When Au2SeXe (space group P4/nmm, #129) is calculated with r²SCAN+D4, the crystallographic density D_x is 6.78 g/cc and the E_hull (compound itself excluded from the hull) is 106 meV atom⁻¹. We ran HSE on BiI2S2Y (space group Pmm2, #25) and found that its theoretical minimum direct energy gap is 2.67 eV. We ran PBEsol, at 300 K with vibrations on NaCl-type erbium monosulfide and found that its atomic volume at 300 K with phonon contributions (PBEsol) is 19.75 Å^3/atom. In the lab, ErS (Fm-3m) shows a volume of 20.15 Å³/atom (diffraction). When InLi4NaO4 (space group P2/m, #10) is calculated with HSE, the theoretical electronic band gap is 4.7 eV. We ran r²SCAN on CuSiY (space group P63/mmc, #194) and found that its electrical resistivity due to phonon scattering at 300 K in the direction of highest conductivity, calculated with r²SCAN is 36.46 μΩ·cm, its resistivity anisotropy ρ_max/ρ_min (r2SCAN) is 2.54, its phonon-limited resistivity at 77 K from the Ziman formula (r2SCAN) is 6.20 μΩ·cm, its phonon-limited temperature coefficient of resistivity α (r2SCAN, 300 K) is 0.37 % per K, its τ_Drude (300 K, r2SCAN) is 13.3 fs and its plasma energy ħω_p (r2SCAN) is 2.84 eV. When MgTaN2 (space group P63/mmc) is calculated with r²SCAN, the formation energy is -1.3 eV/atom. When CuGaGe2P4 (space group I-4, #82) is calculated with HSE, the theoretical minimum direct energy gap is 1.64 eV. We ran r²SCAN on BaCa2H6 (space group P-62m, #189) and found that its V/N is 14 Å^3/atom. When cubic perovskite CaH3Ni is calculated with GGA-PBEsol, the phonon-limited electrical resistivity at 300 K in the lowest-resistivity direction is 2.64 μΩ·cm, the ratio of the largest to the smallest principal resistivity is 1.00, the resistivity due to phonon scattering at 77 K, calculated with Ziman's formula is 0.14 μΩ·cm, the temperature coefficient of the phonon-limited resistivity at 300 K is 0.76 % per K, the electron mean free time in the Drude model at 300 K is 67.6 fs and the plasma frequency (PBEsol) is 5.24 eV. When DyGa3Pd2 (space group P6/mmm, #191) is calculated with r²SCAN, the V/N is 17 Å^3/atom. When HfSnS3 (space group Cmc21) is calculated with r²SCAN+rVV10, the formation energy is -1.3 eV/atom. We ran r²SCAN+rVV10, for the best-conducting or the mean polarisation on CsPd4Si4 (space group I4/m, #87) and found that its interband onset energy (interband ε₂ = 1, best-conducting or average polarisation) is 0.70 eV and its lowest plasmon resonance energy (max-conductivity or avg. polarization) is 0.73 eV.